DFT results

With PBEsol, we obtain for Sr2NiCuAs2 (space group P-6m2, #187) a resistivity ρ at 300 K of 23 micro-ohm cm.
Calculations on TiSi4TaC6 (space group P3m1, #156) with PBEsol (remark: doubtful) yield a resistivity ρ at 300 K of 156 micro-ohm cm.
With PBEsol, we obtain for Nb4Ti3Mo2 (space group P-3m1, #164) (remark: doubtful) a resistivity ρ at 300 K of 56 micro-ohm cm.
Calculations on ordered Ba0.5Sr1.5Zn (space group P4mm, #99) with r2SCAN yield a resistivity ρ at 300 K of 38 micro-ohm cm.
Calculations on Nb2Al3 (space group P4/m, #83) (on the lattice of Zr2Al3) with r2SCAN yield a resistivity ρ at 300 K of 50 micro-ohm cm.
With r2SCAN, we obtain for TaNb2HfN4 (space group Pmm2, #25) a resistivity ρ at 300 K of 33 micro-ohm cm.
With PBEsol, we obtain for Nb7V (space group I4/mmm, #139) a resistivity ρ at 300 K of 27 micro-ohm cm.
Calculations on BaZnAgGe2 (space group I-4m2, #119) with r2SCAN yield a resistivity ρ at 300 K of 25 micro-ohm cm.
Calculations on V5Ag (space group Cmmm, #65) with r2SCAN yield a resistivity ρ at 300 K of 37 micro-ohm cm.
Calculations on Nb2IrCu (space group P4/mmm, #123) with PBEsol yield a resistivity ρ at 300 K of 26 micro-ohm cm.
With r2SCAN, we obtain for NbCu2 (space group I4/mmm, #139) a resistivity ρ at 300 K of 18 micro-ohm cm.
Measurements on Au (fcc, Fm-3m) find a resistivity of 2.4 μΩ cm (293 K). Calculations on 2H-gold (started as hcp) with r2SCAN (remark: doubtful: two programs disagree under PBEsol) yield a resistivity ρ at 300 K of 3 micro-ohm cm.
As measured, unstrained PtNiSi (P-62m) has a resistivity of 273 μΩ cm (polycrystal, 300 K, four-probe). Calculations on PtNiSi (space group P3m1, #156) (+3.6% uniaxial strain along [1-100], other dimensions held) with PBEsol yield a resistivity ρ at 300 K of 12 micro-ohm cm.
With PBEsol, we obtain for Nb2W (space group I4/mmm) a resistivity ρ at 300 K of 9 micro-ohm cm.
Calculations on Sc4HfAg (space group P4/mmm) with PBEsol yield a resistivity ρ at 300 K of 92 micro-ohm cm.
With PBEsol, we obtain for Y2Pt3PdSi2 (space group P3m1) a resistivity ρ at 300 K of 20 micro-ohm cm.